Simulation summary

compound & symmetry & case & method & remark & result & measured \\
\hline
tetragonal CdInAlSe4 & No. 82 & Cl-on-Se substitution, 1 in 20 & DD-RSH-CAM & - & theoretical largest energy gap near the Fermi level 1.671 eV; max. atomic spin moment ms 0.219 μB & - \\
Lu2Si2O7 & C2/m & Rh substituting for Si, 1 in 6 & DFT-PBEsol & doubtful & theoretical largest energy gap near the Fermi level 0.754 eV & undoped Lu2Si2O7 (C2/m): optical gap = 7.15 eV (10 K, exciton peak in synchrotron VUV luminescence excitation) \\
orthorhombic Au4Hf2ZrSn4 & No. 42 & Bi-on-Sn substitution (site 1 of 2), 1 in 12 & TM & - & theoretical largest energy gap near the Fermi level 0.322 eV; theoretical HOMO-LUMO gap 0.000 eV & - \\
wurtzite ZnS & No. 186 & Cr-on-Zn substitution, 25% Cr & DD-r2SCANH & - & theoretical largest energy gap near the Fermi level 0.410 eV; theoretical HOMO-LUMO gap 0.000 eV; total magnetization of the cell 4 μB; max. atomic spin moment ms 3.823 μB & undoped ZnS (2H, P63mc): band gap = 3.91 eV (2 K, gap at Gamma) \\
tetragonal ZrSiO4 & No. 141 & B-on-Si substitution, 1 in 8 & DFT-HSE06 & - & theoretical largest energy gap near the Fermi level 4.997 eV; theoretical HOMO-LUMO gap 1.133 eV; total magnetization of the cell 1 μB; max. atomic spin moment ms 0.199 μB & undoped ZrSiO4 (body-centred tetragonal, I41/amd): band gap = 6.5 eV (approximate experimental value) \\
tetragonal Ag2HgI4 & No. 82 & - & DFT-HSE06 & - & theoretical largest energy gap near the Fermi level 2.248 eV; theoretical HOMO-LUMO gap 2.248 eV & Ag2HgI4 (I-4): band gap = 2.45 eV (nanostructure, diffuse reflectance) \\
monoclinic Ga3Al3P5As & No. 3 & neutral Ga on the Al site (next to 4 P), 24-atom cell & DFT-HSE06 & - & theoretical largest energy gap near the Fermi level 2.172 eV; theoretical HOMO-LUMO gap 2.172 eV & - \\
Mg2Zn2Se3Te & Cm & - & MVS & - & theoretical largest energy gap near the Fermi level 2.851 eV; theoretical HOMO-LUMO gap 2.851 eV & - \\